First-principles data

When Ge₂SbGaS₅ [P3m1] is calculated with rev-vdW-DF2 (remark: doubtful: the gap is so narrow that the bands may be inverted), the hole effective mass (harmonic mean over directions) is 0.689 m_e.
When SiO2 [Ima2] is calculated with non-SCC DFTB (tight binding), the mean atomic volume is 17 Å^3/atom. In experiments on SiO2 (P3221), the volume is 12.54 Å³/atom (diffraction).
We ran PET-OMat-S (machine-learned potential) on YSc₂GaN₄ [P1] (remark: without LO-TO splitting) and found that its highest optical phonon frequency at Γ is 610 cm⁻¹.
When RbInMn2F10 [Pmma] is calculated with r2SCAN meta-GGA, the largest atomic spin magnetic moment is 3.860 Bohr magnetons.
When ZrV₄N₅ [I4/mmm] is calculated with DFT-LDA, the ρ_calc is 6.644 g/cm³, the mean nearest-neighbour distance is 1.983 Å, the lattice parameter along the a axis is 2.957 Å, the unit-cell parameter c is 20.87 Å and the average V-site bond length (6 nearest neighbors) is 2.082 Å.
We ran PBE+D3(BJ) on Ga₂PAs [P3m1] and found that its mean atomic volume is 22 Å^3/atom.
We ran rSCAN on L12 FePt3 [Pm-3m] (remark: not the ground state) and found that its electronic DOS in a window of about ±0.2 eV centered on the Fermi energy is 0.757 states/eV per atom, its mean Fermi velocity ⟨v_F⟩ is 4.017 10⁵ m/s, its near-E_F spin polarization is -24.38 % and its largest atomic spin magnetic moment is 3.506 Bohr magnetons. As measured, it has an ordered moment of 3.3 μB (for Fe, neutron diffraction).
When zinc-blende GaP [F4̄3m] is calculated with PW91 (remark: without LO-TO splitting), the highest optical phonon frequency at Γ is 353 cm⁻¹. In the lab, it shows a highest zone-centre phonon of 367 cm⁻¹ (zinc blende, Raman spectroscopy).
When In5Ga2P4As3 [R3m] (+1% biaxial strain in the (11-20) plane) is calculated with GFN1-xTB (tight binding), the mean atomic volume is 26 Å^3/atom.
We ran DFT (PBEsol) on SnGe₃O₈ [Immm] (+2.4% uniaxial strain along [010], other dimensions held) and found that its hole effective mass (harmonic mean over directions) is 1.342 m_e, its elastic strain energy is 7.010 meV atom⁻¹ and its axial stress under uniaxial loading (tensile positive) is 9.484 GPa.
We ran DFT (PBEsol) on Ga7P3Sb4 [R3m] (-1% uniaxial strain along [0001]) and found that its elastic strain energy is 0.984 meV atom⁻¹ and its axial stress under uniaxial loading (tensile positive) is -1.177 GPa.
When Al₂WMo [C2/m] (+1% biaxial strain in the (001) plane) is calculated with DFT (PBE), the electronic DOS in a window of about ±0.2 eV centered on the Fermi energy is 0.521 states/eV per atom and the mean Fermi velocity ⟨v_F⟩ is 6.211 10⁵ m/s.